| Compound | Space group | Case | Method | Result | experiment |
|---|---|---|---|---|---|
| H6 Sr1 Ti2 | Cmcm | - | r²SCAN | net magnetization 0.00 μB/atom | - |
| Ge3 K2 Li1 Rb1 Si1 | Pmn2₁ | - | QSGW | lowest direct quasiparticle bandgap at the QSGW level 2.88 eV | - |
| Al1 H1 Te1 | P2₁/c | - | r2SCAN+rVV10 | E_f -0.30 eV atom⁻¹ | - |
| In1 O3 Ru1 | P1̄ | - | r²SCAN | density 7.43 g/cm³; E_hull (compound itself excluded from the hull) 187 meV per atom; atomisation energy per atom 4.72 eV atom⁻¹; density of states at the Fermi level 0.06 per eV per atom | - |
| Al3 Ga1 Ni3 | Ia3̄d | - | r²SCAN | net magnetization 0.00 μB/atom | - |
| In2 O5 W1 | P2₁ | - | r²SCAN | V/N 13.0 Å³/atom | - |
| Cu2 V1 Zn1 | P4/mmm | - | r²SCAN | net magnetization 0.00 μB/atom | - |
| Co1 O6 P1 Sb1 | P1̄ | - | r2SCAN+U+rVV10 | computed minimum direct band gap 1.42 eV | - |
| Ge1 Na1 S4 Sc1 | Pnma | - | r2SCAN+rVV10 | density 2.91 g/cm³; E_hull (compound itself excluded from the hull) 44 meV per atom; atomisation energy per atom 4.38 eV atom⁻¹ | - |
| LaW2As5 | Pm | - | r2SCAN+rVV10 | V/N 20.9 Å³/atom | - |
| barium sulphate | P6₂22 | (213̄0) face | r²SCAN | γ_surf 0.35 J/m2 | - |
| Mg3 Mn1 N4 Sc1 | P2₁/m | - | r²SCAN | E_f -1.01 eV atom⁻¹ | - |
| MnCo2P | Fm-3m | - | r²SCAN | E_f -0.33 eV atom⁻¹ | - |
| Ba1 O3 Sb1 | Fm3̄m | - | r2SCANh | computed energy band gap 1.58 eV | smallest direct gap 2.54 eV (breathing-distorted cubic perovskite, powder, 300 K, diffuse reflectance spectroscopy) |
| B12 C1 O2 Ti1 Y8 | P3̄m1 | - | r²SCAN | density 5.25 g/cm³; E_hull (compound itself excluded from the hull) 56 meV per atom; atomisation energy per atom 6.29 eV atom⁻¹; density of states at the Fermi level 0.22 per eV per atom | - |
| Fe3 Ru1 Y2 | R3̄m | (011̄2) face | GGA-PBEsol | γ_surf 1.99 J/m2 | - |